We ran rev-vdW-DF2 on MgGeO2 in Cmc2_1 and found that its density is 4.445 g/cm³, its mean distance to the nearest neighbour is 1.943 Å, its lattice constant a is 4.292 Å, its lattice constant b is 4.511 Å, its lattice constant c is 9.954 Å and its mean distance from the Mg site to its 4 nearest neighbours is 2.119 Å.
We ran GFN1-xTB (tight binding) on SnGe in F-43m and found that its bulk modulus is 65 GPa.
We ran PBE on YLuSi2O7 in C2 (-1.5% biaxial strain in the (001) plane) and found that its electron effective mass is 0.48 electron masses.
When Nb4CN3 in P3m1 (-2.25% biaxial strain in the (0001) plane) is calculated with WC, the density of states within about 0.2 eV of the Fermi level is 0.320 states/eV per atom, the energy relative to the unstrained cell is 12.37 meV/atom and the mean in-plane stress, positive in tension is -7.253 GPa.
We ran PBE on CrFePt2Cd2 in R3m (remark: not the ground state) and found that its volume is 20.0 Å³ per atom.
We ran r2SCAN on BaSrTi2O6 in Amm2 and found that its electron effective mass is 0.72 electron masses.
We ran PBEsol on wurtzite CdO (remark: doubtful) and found that its elastic constant C44 is 17.88 GPa, its Poisson's ratio (Hill average) is 0.425, its longitudinal speed of sound in a polycrystal is 4.359 km/s, its transverse speed of sound in a polycrystal is 1.571 km/s and its elastic Debye temperature is 209.6 K. When CdO (NaCl structure, Fm-3m) is measured, the Debye temperature is 255 K (diffraction, divalent-ion scattering factors, X-ray Debye-Waller factors).
When Ga2AlAs3 in P3m1 (-2.4% biaxial strain in the (10-10) plane) is calculated with PET-OMAD-S (machine-learned potential) (remark: without LO-TO splitting), the highest zone-center phonon is 374 cm⁻¹.
We ran PBE on WC-type MoP (-0.8% biaxial strain in the (0001) plane) and found that its strain normal to the (0001) plane is 0.494 %.
We ran HSE06@PBE on vacancy-ordered double perovskite Cs2PtI6 (+2.4% biaxial strain in the (111) plane) and found that its calculated band gap is 1.35 eV. Measurements on unstrained Cs2PtI6 (Fm-3m) find an optical gap of 1.3 eV (powder, UV-vis-NIR with integrating sphere).
We ran PBE on Hg2Zn2SeTe3 in Pm (+2% biaxial strain in the (001) plane, other dimensions held) and found that its calculated band gap is 0.00 eV.
We ran r2SCAN on Cd2FeClBr5 in P3m1 (on the lattice of Mg2FeClBr5) and found that its magnetic moment is 0.44 μB per atom.
We ran PBEsol on FeCl3 in Pm-3m (at 4 GPa) and found that its largest spin moment on one atom is 3.459 μB. Experiment gives FeCl3 (rhombohedral) at ambient pressure an ordered moment of 4.3 μB (for Fe, neutron diffraction).
We ran PBE on Zr2Ga in I4/mcm and found that its density of states within about 0.2 eV of the Fermi level is 0.929 states/eV per atom.
We ran PBE+D3(BJ) on Sb2TeSe in P3m1 (+1% biaxial strain in the (0001) plane) and found that its energy relative to the unstrained cell is 1.367 meV/atom and its mean in-plane stress, positive in tension is 0.765 GPa.
When CaPbSn2O6 in Pmm2 is calculated with PBEsol, the formation energy is -1.85 eV per atom.
We ran HSE06@PBE on InGaAl2Se6 in R3 (+1.12% shear strain between [0001] and [1-100]) and found that its calculated smallest direct gap is 1.117 eV.
When Fe6Co5Ni in Pmmm is calculated with MEAM (force field), the shear modulus (Hill average) is 74.68 GPa and the Young's modulus (Hill average) is 200.3 GPa.
We ran MACE-MPA-0 (machine-learned potential) on SiGe in I-4m2 and found that its volume is 17.3 Å³ per atom.
We ran r2SCAN on GaIn3O6 in R3 and found that its formation energy is -1.90 eV per atom.
We ran PBE on rock-salt HfC in Fm-3m (remark: without LO-TO splitting) and found that its highest zone-center phonon is 427 cm⁻¹.
When Y2Sc3AlN6 in P3m1 (+1.5% biaxial strain in the (0001) plane) is calculated with PET-OMat-S (machine-learned potential), the energy relative to the unstrained cell is 7.027 meV/atom and the mean in-plane stress, positive in tension is 6.080 GPa.
When TaSi2C3 in P3m1 is calculated with LDA (remark: doubtful: it includes the strain energy of another functional's geometry), the formation energy is 0.53 eV per atom.
When W3MoC4 in Imm2 (-0.75% uniaxial strain along [100]) is calculated with PBEsol, the volume is 10.2 Å³ per atom.